First-principles data

ordered In0.75Ga0.25As0.5Sb0.5 (P-4m2) was studied in DFT (PBE), where its bulk modulus B_0 equals 44 GPa.
Within SevenNet-0 (machine-learned potential), ScBa2TaO6 (P4/mmm) is found to have a bulk modulus B_0 of 141 GPa.
Ti2ZrMoS8 (C2/m) was studied in GFN1-xTB (tight binding), where its bulk modulus B_0 equals 27 GPa.
Fe (elemental iron) (Fm-3m) was studied in MACE-MPA-0 (machine-learned potential), where its bulk modulus B_0 equals 64 GPa. In experiments on Fe (Im-3m), the bulk modulus is 160 GPa (approximate value).
Within PET-MAD-S 1.6+D3(BJ) (machine-learned potential), ordered In0.25Ga0.75S (P3m1) is found to have a bulk modulus B_0 of 38 GPa.
Within DFT (PBEsol), β-cobalt metal (remark: doubtful) is found to have a bulk modulus B_0 of 253 GPa. In experiments on Co (Fm-3m), the bulk modulus is 182 GPa (300 K).
Within MACE-MPA-0 (machine-learned potential), GaVCGe (P3m1) is found to have a bulk modulus B_0 of 80 GPa.
Within PBE+D3(BJ), WZ indium monoarsenide is found to have a bulk modulus B_0 of 54 GPa. In experiments on InAs (zincblende, F-43m), the bulk modulus is 60 GPa.
Within PET-OMat-S (machine-learned potential), Fe2CoMn (P4/mmm) is found to have a bulk modulus B_0 of 93 GPa.
Within SevenNet-0 (machine-learned potential), RbAgF3 (Pm-3m) (initial space group I4/mcm) is found to have a bulk modulus B_0 of 42 GPa.
Within MACE-MPA-0 (machine-learned potential), ordered In0.4Ga0.4Al0.2P (R3m) is found to have a bulk modulus B_0 of 76 GPa.
Within GFN1-xTB (tight binding), graphite (carbon) (P6_3/mmc) is found to have a bulk modulus B_0 of 180 GPa. Experiment gives C (P63/mmc) a bulk modulus of 33.8 GPa (graphite, 298 K, X-ray compression).
Within PET-OMat-S (machine-learned potential), CeSn3 (Pm-3m) is found to have a bulk modulus B_0 of 59 GPa. When CeSn3 (Pm-3m) is measured, the bulk modulus is 54.3 GPa (Cu3Au type).
In2AlP2As (P3m1) was studied in DFT (PBEsol), where its bulk modulus B_0 equals 68 GPa.
HfGeO4 (P-421m) was studied in DFT (PBEsol), where its bulk modulus B_0 equals 227 GPa. Experiment gives HfGeO4 (I41/a) a bulk modulus of 242 GPa (high-pressure angle-dispersive powder X-ray diffraction).
Au2O (Pn-3m) was studied in WC, where its bulk modulus B_0 equals 119 GPa.
Within EAM (force field), W2AuAl5 (P4/mmm) is found to have a bulk modulus B_0 of 111 GPa.
ordered Ga0.5Al0.5As0.75Sb0.25 (Pm) was studied in DFT-LDA, where its bulk modulus B_0 equals 69 GPa.
MnGeO3 (manganese metagermanate) (R3c) was studied in rigid-ion Morse (force field) (remark: doubtful), where its bulk modulus B_0 equals 211 GPa.
Within Stillinger-Weber (force field), Hg3Zn3S5Se (P3m1) is found to have a bulk modulus B_0 of 80 GPa.
Within DFT (PBE), CoHf2 (Fm-3m) is found to have a bulk modulus B_0 of 125 GPa.
Within PET-MAD-S 1.6 (machine-learned potential), RuSe2 (Pnnm) is found to have a bulk modulus B_0 of 136 GPa.
MgLi (Pm-3m) (lattice fixed to that of MgAg) was studied in DFT (PBE), where its bulk modulus B_0 equals 36 GPa.
Sr2MnS4 (I4/mmm) was studied in PET-OMat-S (machine-learned potential), where its bulk modulus B_0 equals 54 GPa.